Calculated properties

Task: estimate the r²SCAN+U+rVV10 result for Cu$_5$O$_5$N (space group P$\bar{1}$).
Answer: shear modulus μ 25 GPa and modulus of elasticity in tension 67 GPa

Q: What does r²SCAN+rVV10 give for Ga$_3$AsS$_3$ (space group Cm)?
A: The formation enthalpy is -0.68 eV per atom.

Task: estimate the r2SCAN meta-GGA result for Ti$_5$HgPbB$_8$ (space group P3m1) (remark: the magnetic order is undecided).
Answer: largest site-resolved magnetic moment 0.41 μB, magnetization 0.07 T, abs(P(E$_F$)) 31 % and E(lowest non-FM order) − E(FM) -0.2 meV per magnetic atom

Q: What does r2SCAN meta-GGA give for W$_4$Si$_8$O$_{27}$ (space group P4) (remark: the magnetic order is undecided)?
A: The net magnetic moment μ is 0.05 Bohr magnetons per atom.

Q: What does r²SCAN+rVV10 give for AlZr$_3$Ge$_2$Te$_3$ (space group P3m1)?
A: The net magnetic moment μ is 0.00 Bohr magnetons per atom.

Task: estimate the r2SCAN meta-GGA result for W$_{35}$C$_{37}$ (space group Amm2).
Answer: volume per atom 10.4 Å³ per atom

Task: estimate the r²SCAN+rVV10 result for MgBeF4 (space group P3121).
Answer: shear modulus μ 5 GPa and modulus of elasticity in tension 12 GPa

Task: estimate the r2SCAN meta-GGA result for Hf2O3S (space group P21/c).
Answer: weighted surface energy γ̄ (Wulff shape) 0.83 J/m2, Wulff area fraction of the main facet family 52 %, Wulff shape flatness 2.39, elongation of the equilibrium morphology 1.02, sphericity of the Wulff shape 0.80 and 5 nm particle formation energy -3.135 eV per atom

Task: estimate the r²SCAN+rVV10 result for Bi$_2$Sb$_2$S$_3$ (space group R$\bar{3}$m).
Answer: volume per atom 27.7 Å³ per atom

Task: estimate the r²SCAN+D4 result for Bi3S4 (space group R-3m).
Answer: net magnetic moment μ 0.00 Bohr magnetons per atom

Task: estimate the r2SCAN meta-GGA result for VBe2C2 (space group P-3m1).
Answer: net magnetic moment μ 0.00 Bohr magnetons per atom

Task: estimate the r2SCAN meta-GGA result for a (113)-oriented surface of Er$_2$RhSi$_3$ (space group Fddd).
Answer: γ$_{surf}$ 1.48 J/m2

Q: What does r2SCAN meta-GGA give for MgBeSi$_2$N$_4$ (space group Pc)?
A: The net magnetic moment μ is 0.00 Bohr magnetons per atom.

Task: estimate the r2SCAN meta-GGA result for IrAs$_2$ (iridium diarsenide) (space group P2/c).
Answer: volume per atom 17.7 Å³ per atom
Experiment gives IrAs2 (P21/c) a volume of 17.34 Å³/atom (diffraction).

Task: estimate the r²SCAN+rVV10 result for LaAsO$_3$ (space group P2$_1$/m).
Answer: D$_{calc}$ 6.22 g/cm³, signed distance to the hull of all other phases (positive above) -63 meV atom⁻¹ and cohesive energy of the solid 5.87 eV per atom

Q: What does r2SCAN meta-GGA give for the H interstitial (H$_\text{i}$) in MnFe$_2$Si$_3$ (space group Cmmm)?
A: The E$_b$ of one added H atom is -1.19 eV, the volume occupied by a single inserted H atom is 4.2 Å^3 and the change in the cell's net magnetic moment due to a single hydrogen interstitial is -0.84 μB.

Task: estimate the r2SCAN meta-GGA result for Rb$_2$Sc$_{12}$Ge$_3$S$_{12}$ (space group C2/m).
Answer: net magnetic moment μ 0.00 Bohr magnetons per atom

Q: What does r²SCAN+rVV10 give for the (100) surface of CdTe2 (space group Pa-3)?
A: The γ$_{surf}$ is 0.35 J/m2.

Q: What does r2SCAN meta-GGA give for La5CeTaN8 (space group Immm)?
A: The D$_{calc}$ is 7.06 g/cm³ and the cohesive energy of the solid is 6.11 eV per atom.

Task: estimate the r2SCAN meta-GGA result for ScNi$_3$ (space group P4$_1$2$_1$2) (remark: metallic, and in good metals electrons carry most of the heat).
Answer: average sound velocity v$_m$ 3.51 km/s, max. P-wave velocity V$_P$ over all directions 6.14 km/s, slowest speed of sound in any crystal direction 2.83 km/s, longitudinal acoustic impedance of the polycrystalline aggregate 43.0 MRayl and Cahill minimum thermal conductivity κ$_{min}$ at 300 K 1.07 W/(m K)

Q: What does r²SCAN+rVV10 give for rutile-type zirconia?
A: The CB to CB+1 separation ΔE at the CBM k-point is 0.20 eV, the minimum energy spacing between the highest and second-highest valence bands near the band edge is 0.53 eV, the m$_h$* along the lightest direction is 1.88 m₀, the m$_h$* along the heaviest direction is 2.01 m₀, the abs(E$_v$↑ − E$_v$↓) is 0.00 eV and the VB1–VB2 splitting at the VBM is 0.55 eV.

Q: What does r2SCAN meta-GGA give for Sc$_3$Pd$_{20}$Ge$_6$ (space group Fm$\bar{3}$m)?
A: The K$_0$ is 159 GPa.

Task: estimate the r²SCAN+rVV10 result for Bi3Li2RbSe3S3 (space group C2/m, No. 12).
Answer: volume per atom 27.3 Å³ per atom

Q: What does r²SCAN, with faces that a learned potential relaxed and DFT didn't give for DyGaO$_3$ (dysprosium orthogallate) (space group Ia$\bar{3}$)?
A: The 5 nm particle formation energy from slabs optimized with a machine learning potential rather than DFT is -2.882 eV per atom.